First-principles data

According to DFT (PBEsol), NbV2Si (Ama2) has a density of states within about 0.2 eV of the Fermi level of 1.359 states/eV per atom, a shear modulus (Hill average) of 67.92 GPa, a Young's modulus (Hill average) of 183.1 GPa, a Poisson's ratio (Hill average) of 0.348, a longitudinal speed of sound in a polycrystal of 6.595 km/s and a transverse speed of sound in a polycrystal of 3.188 km/s. According to PET-OMat-S (machine-learned potential), Ga2AlAsSb2 (I-4m2) has a bulk modulus of 56 GPa. According to r²SCAN+D4, B$_7$NAs$_6$ (#146) has a calculated smallest direct gap of 2.767 eV. According to PET-OMAD-S (machine-learned potential), Rb$_2$Sb$_2$SSe$_3$ (#1) has a formation energy of -0.68 eV/atom. According to vdW-DF-cx, Sr6SeSTe4 (No. 12) has a calculated band gap of 1.90 eV. According to DFT (PBEsol), ScB$_4$N$_5$ (#119) (remark: without LO-TO splitting) has a highest zone-center phonon frequency of 1114 cm-1. According to HSE12s, TaRhNiCu (#119) (remark: without LO-TO splitting) has a highest zone-center phonon frequency of 237 cm-1. At the DFT (r2SCAN) level, LaYAgZn (#99) shows a lattice constant a of 3.666 Å, a lattice constant c of 7.450 Å, a density of 6.652 g/cm³ and a mean distance to the nearest neighbour of 3.122 Å. At the MS0 level, Mg$_2$Rh$_3$In (#65) (uniaxially strained by -2.25% along [100]) shows a density of states within about 0.2 eV of the Fermi level of 0.352 states/eV per atom, an energy relative to the unstrained cell of 5.518 meV/atom and a uniaxial stress, positive in tension of -4.990 GPa. At the SevenNet-0 (machine-learned potential) level, RuNiRh (#107) shows an elastic constant C44 of 68.85 GPa, a Poisson's ratio (Hill average) of 0.386, a longitudinal speed of sound in a polycrystal of 5.405 km/s, a transverse speed of sound in a polycrystal of 2.332 km/s and an elastic Debye temperature of 334.6 K. According to TM, NaK2Cl3 (I4/mmm) has a formation energy of -1.99 eV/atom. According to rVV10, Pb$_3$SnS$_4$ (#38) (+1.6% (001) biaxial strain, out-of-plane dimension fixed) has a lowest optical phonon at the zone centre (negative if imaginary) of -64.66 cm⁻¹. According to DFT (LDA), Ta$_3$Mo (#65) has a density of states within about 0.2 eV of the Fermi level of 1.037 states/eV per atom. At the hybrid DFT (HSE06) level, Ru4Ni2Al3Ga3 (I4/mmm) shows a density of states within about 0.4 eV of the Fermi level of 0.340 states/eV per atom and a highest zone-centre vibration of the computed cell of 336.0 cm⁻¹. At the DFT (r2SCAN) level, SrBaAsCl (#160) (remark: without LO-TO splitting) shows a highest zone-center phonon frequency of 161 cm-1. According to PET-OMAD-S (machine-learned potential), Y$_3$IrAg$_2$ (#164) has a lowest optical phonon at the zone centre (negative if imaginary) of 68.31 cm⁻¹. According to hybrid DFT (HSE06), Cs$_2$SiCl$_4$Br$_2$ (#139) (remark: without LO-TO splitting) has a highest zone-center phonon frequency of 421 cm-1. At the DFT (r2SCAN) level, BaPb$_3$S$_4$ (#65) (uniaxially strained by +0.8% along [010]) shows a lattice constant a of 8.606 Å, a lattice constant b of 12.27 Å, a lattice constant c of 4.306 Å, a density of 6.481 g/cm³, a mean distance to the nearest neighbour of 3.023 Å and a shortest distance from Pb to its first shell of neighbours of 2.990 Å. According to DFT (r2SCAN), BeAg2SnS4 (No. 121) has a lowest optical phonon at the zone centre (negative if imaginary) of 49.90 cm⁻¹ and a lattice thermal conductivity across the c axis at 300 K of 1.351 W/(m K). At the DFT (LDA) level, Ba$_2$ZrPdO$_6$ (#225) shows a volume of 13.1 Å³/atom. According to SG4, Pb$_3$MgSnTe$_5$ (#160) has a hole mass (harmonic mean over directions) of 0.106 m_e. According to DFT (PBEsol), KYO$_2$ (#194) has a lowest optical phonon at the zone centre (negative if imaginary) of 54.04 cm⁻¹, a mean electronic relative permittivity of 3.632, a long-wavelength refractive index (mean over directions) of 1.906 and a birefringence (extraordinary less ordinary index) of -0.147. According to B3PW91, Zn2SnSiSb2P2 (No. 1) (remark: doubtful: it includes the strain energy of another functional's geometry) has an energy of mixing from Zn2SnSiP4 and Zn2SnSiSb4 in the I-4 structure of 34.00 meV/atom. At the PET-OMAD-S (machine-learned potential) level, NbZn$_2$Al$_3$ (#123) shows a bulk modulus of 96 GPa. According to rev-vdW-DF2, Sr$_2$RuGa (#160) (+1.5% (0001) biaxial strain) has a lowest optical phonon at the zone centre (negative if imaginary) of 74.49 cm⁻¹. According to DFT (r2SCAN), Ga$_2$AlP$_3$ (#156) has a lattice constant a of 3.860 Å, a lattice constant c of 9.449 Å, a density of 3.533 g/cm³ and a mean distance to the nearest neighbour of 2.361 Å. According to SCAN+rVV10, gamma-gallium selenide (#160) has a calculated smallest direct gap of 1.202 eV. In the lab, it shows a band gap of 2.1 eV (Photoluminescence). According to B3LYP, magnesium sulfide (#216) has a volume of 23.1 Å³/atom. Measurements on MgS (Fm-3m) find a volume of 17.61 Å³/atom (diffraction). At the hybrid DFT (HSE06) level, Fe5Ga (Cmmm) (+1.6% biaxial strain in the (001) plane, other dimensions held) shows a net magnetic moment of 2.39 μB/atom. According to MACE-MPA-0+D3(BJ) (machine-learned potential), Cs$_2$Hg$_3$Zr$_2$S$_8$ (#2) has a volume of 29.3 Å³/atom. According to r²SCAN+rVV10, CaCd$_2$ZnS$_4$ (#160) (remark: doubtful: it includes the strain energy of another functional's geometry) has a formation energy of -1.14 eV/atom. According to DFT (LDA), MgCdSe$_2$ (#8) has a volume of 26.2 Å³/atom.